Simulation summary

Cs3TaSe4 [I-43m, No. 217], without spin polarization by r²SCAN → calculated Eg^dir 2.61 eV
CdPtSn2O6 [Cmmm, No. 65] by HSE → calculated Eg^dir 1.52 eV, ρ_calc 8.51 g/cc, energy above the convex hull of competing phases 17 meV/atom
EuCO3 [Pnma] by r²SCAN → calculated Eg^dir 0.44 eV
Pb2O(SeO4) [C2/m] by HSE → calculated Eg^dir 4.00 eV
double perovskite La2CoPtO6 by r2SCAN+U → calculated Eg^dir 2.26 eV
TlSbP2Se6 [R3, No. 146] by HSE → calculated Eg^dir 1.52 eV; vs expt.: TlSbP2Se6 (P21): band gap = 1.68 eV (powder, diffuse reflectance)
RbBi2F7 [C2] by HSE → calculated Eg^dir 6.60 eV, ρ_calc 5.61 g/cc
silica [I-4m2, No. 119] by HSE → calculated Eg^dir 7.47 eV; vs expt.: SiO2 (P42/mnm): optical gap = 8.75 eV (single crystal, 290 K, optical absorption threshold)
Ba2PtH4 [I4/mmm, No. 139] by HSE → calculated Eg^dir 2.57 eV
K3NaMnO3I2 [C2/m] by r2SCAN+rVV10 → calculated Eg^dir 1.92 eV
double perovskite barium indium niobate by HSE → calculated Eg^dir 5.25 eV, ρ_calc 6.76 g/cc
Li2ZrP2 [P-3m1] by HSE → calculated Eg^dir 1.00 eV
Ca2Hf3Ta2O13 [P1, No. 1] by HSE → calculated Eg^dir 5.48 eV
cesium manganese iodide [P6_3/mmc, No. 194] by HSE → calculated Eg^dir 3.88 eV
Li2MnO2 [P1, No. 1] by r2SCAN+rVV10 → calculated Eg^dir 1.30 eV
Ti2SeS3 [P-3m1] by HSE → calculated Eg^dir 0.40 eV
Sr2Os2O7 [Imm2] by r²SCAN → calculated Eg^dir 0.26 eV
KInSe2 [R-3m, No. 166] by r2SCANh → calculated Eg^dir 2.38 eV, ρ_calc 4.77 g/cc, energy above the convex hull of competing phases 63 meV/atom; vs expt.: KInSe2 (C2/c): optical gap = 2.71 eV (at an unstated temperature, from a Tauc plot of absorption, on a film)
Tl2HfF6 [Amm2, No. 38] by HSE → calculated Eg^dir 5.45 eV, ρ_calc 7.08 g/cc, energy above the convex hull of competing phases 85 meV/atom
RbAcSn2O6 [P4/mmm, No. 123] by r2SCANh → calculated Eg^dir 3.20 eV, ρ_calc 7.81 g/cc
potassium tetrafluorozincate [I4/mmm, No. 139] by PBE0 → calculated Eg^dir 8.75 eV, ρ_calc 3.33 g/cc, energy above the convex hull of competing phases -5 meV/atom
CsLiMgSn [Pmn2_1, No. 31] by HSE → calculated Eg^dir 0.49 eV
Rb2SiF6 [Fm-3m] by r2SCAN0 → calculated Eg^dir 10.99 eV, ρ_calc 3.55 g/cc; vs expt.: density = 3.3383 g/cm³ (293 K)
Li2CaCrO4 [I-42m, No. 121] by r2SCAN+U → calculated Eg^dir 2.57 eV
TlSrI3 [Pnma, No. 62] by HSE → calculated Eg^dir 4.19 eV
Be2(BH4)F3 [P2_1/c, No. 14] by r2SCAN+rVV10 → calculated Eg^dir 6.95 eV
Cs2OsO4Cl2 [C2, No. 5] by HSE → calculated Eg^dir 1.79 eV
GaAsO3 [P-31c] by HSE → calculated Eg^dir 5.04 eV
SrHgF4 [Pmc21] by HSE → calculated Eg^dir 4.41 eV
Ba4Bi3F17 [R-3, No. 148] by PBE0 → calculated Eg^dir 7.33 eV, ρ_calc 6.56 g/cc, energy above the convex hull of competing phases 7 meV/atom
Li3Ni2MoO6 [C2/m, No. 12] by r2SCAN+U → calculated Eg^dir 1.63 eV
β-titanium tribromide by r2SCAN+U+rVV10 → calculated Eg^dir 1.54 eV